DFT results

* orthorhombic SrZrO3 (space group Amm2): DFT (PBE) lattice parameter a 4.158 angstrom, unit-cell parameter b 5.881 angstrom, lattice parameter c 5.936 angstrom, theoretical density 5.191 g cm⁻³, mean nearest-neighbor separation 2.172 angstrom, shortest interatomic distance involving Zr 2.042 angstrom; vs expt.: SrZrO3 (Pnma): density = 5.45 g/cm³
* orthorhombic HgO (space group Imm2): PBE+D3(BJ) lattice parameter a 3.766 angstrom, unit-cell parameter b 4.043 angstrom; vs expt.: a = 3.311, b = 5.526, c = 3.526 Å (diffraction, on the paper's own axes)
* Ge2Sb2O5 (space group P-3m1): rVV10 lattice parameter a 3.501 angstrom, lattice parameter c 12.91 angstrom, theoretical density 5.680 g cm⁻³, mean nearest-neighbor separation 2.324 angstrom
* orthorhombic MnGaB3O7 (space group Cmme): PBE+U lattice parameter a 7.928 angstrom, unit-cell parameter b 11.86 angstrom, lattice parameter c 4.488 angstrom
* MoReS4, 2D form: DFT (PBEsol) lattice parameter a 3.084 angstrom, unit-cell parameter b 5.457 angstrom, mean nearest-neighbor separation 2.377 angstrom, vertical distance between the top and bottom atoms 3.293 angstrom, shortest S–neighbor distance in the first coordination shell 2.362 angstrom, maximum distance from S to its first-shell neighbors 2.440 angstrom
* tetragonal MnFe2Pd2Ni7 (space group P4mm), under biaxial strain of +2% in the (001) plane: DFT (PBEsol) lattice parameter a 3.670 angstrom, lattice parameter c 10.39 angstrom, theoretical density 9.378 g cm⁻³, mean nearest-neighbor separation 2.491 angstrom, shortest Fe–neighbor distance in the first coordination shell 2.434 angstrom, maximum distance from Fe to its first-shell neighbors 2.595 angstrom
* Sr2TiNbO6 (space group P4/mmm), -0.8% biaxial strain in the (110) plane: DFT (PBEsol) lattice parameter a 3.960 angstrom, lattice parameter c 7.853 angstrom, theoretical density 5.557 g cm⁻³, mean nearest-neighbor separation 2.115 angstrom, shortest Ti–neighbor distance in the first coordination shell 1.948 angstrom, maximum distance from Ti to its first-shell neighbors 1.980 angstrom
* PtCu6 (space group R-3m): r2SCAN meta-GGA lattice parameter a 2.616 angstrom, lattice parameter c 43.49 angstrom, theoretical density 11.14 g cm⁻³, mean nearest-neighbor separation 2.528 angstrom, shortest Pt–neighbor distance in the first coordination shell 2.616 angstrom, maximum distance from Pt to its first-shell neighbors 2.679 angstrom